DFT results

Crystal; Symmetry; Case; Functional; Atomic volume [Å^3/atom]; expt.
TaNbP2; #44; -; MACE-MPA-0 (machine-learned potential); 15.5; -
2H-BaCoO3; P63/mmc; -1% biaxial strain in the (0001) plane; PET-OMat-S (machine-learned potential); 13.4; unstrained BaCoO3 (P-6m2): volume = 13.11 Å³/atom (diffraction)